PBE run on TaAsBr, sheet finished: calculated electronic band gap = 0.0 eV
LAK run on LuGaAl2O6 (space group R3) finished: me* = 0.39 m_0
PBEsol run on GaAlAsSb (space group R3m), -1.5% biaxial strain in the (0001) plane finished: strain along the (0001) plane normal = 0.784 %
MACE-MPA-0 (machine-learned potential) run on W2MoCrC4 (space group Pmm2), -0.5% biaxial strain in the (001) plane finished: volume per atom = 10 A^3/atom
PBE+D3(BJ) run on NbWP2Cl2 (space group P-6m2) finished: unit-cell parameter a = 2.996 Å, unit-cell edge length c = 13.27 Å, D_calc = 6.591 g/cm3, avg. NN distance rNN = 2.550 Å
WC run on W2MoSi6 (space group C222), at 12 GPa finished: calculated electronic band gap = 0.0 eV
SevenNet-0 (machine-learned potential) run on Sn4Ge2SeTe5 (space group P3m1), +1.5% biaxial strain in the (0001) plane finished: ΔE vs. the undeformed cell = 1.864 meV per atom, average in-plane stress (tensile positive) = 0.626 GPa
PW91 run on simple cubic Bi finished: volume per atom = 36 A^3/atom; vs expt.: Bi (R-3m): volume = 35.38 Å³/atom (diffraction)
PBEsol run on GeZn2O3 (space group P63mc) finished: calculated electronic band gap = 0.8 eV
PBE+rVV10L run on Ta2O5 (space group Cmmm) (remark: doubtful) finished: me* = 0.41 m_0
PBE+D3(BJ) run on Cd2BiPTe6 (space group P31m) finished: volume per atom = 30 A^3/atom
PBEsol run on AlCu (space group R-3m), on the lattice of NiCu finished: calculated electronic band gap = 0.0 eV; vs expt.: unstrained AlCu (body-centered orthorhombic): band gap = 0 eV (metallic, no gap)
HSE06 run on K3LiGe4 (space group Pnma) finished: calculated minimum direct band gap = 1.785 eV
PBE run on CaAl2 (space group P6/mmm), started as P6/mmm finished: volume per atom = 23 A^3/atom; vs expt.: CaAl2 (Fd-3m): volume = 21.49 Å³/atom (diffraction)
PET-MAD-S 1.6 (machine-learned potential) run on Si2GeSn (space group Pm), +1.5% biaxial strain in the (010) plane finished: ΔE vs. the undeformed cell = 4.758 meV per atom, average in-plane stress (tensile positive) = 2.027 GPa
PBEsol run on Cs2CuBiF6 (space group P4/mmm) finished: D_calc = 5.452 g/cm3, avg. NN distance rNN = 2.375 Å, unit-cell parameter a = 4.464 Å, unit-cell edge length c = 9.970 Å, average Cs-site bond length (4 nearest neighbors) = 2.958 Å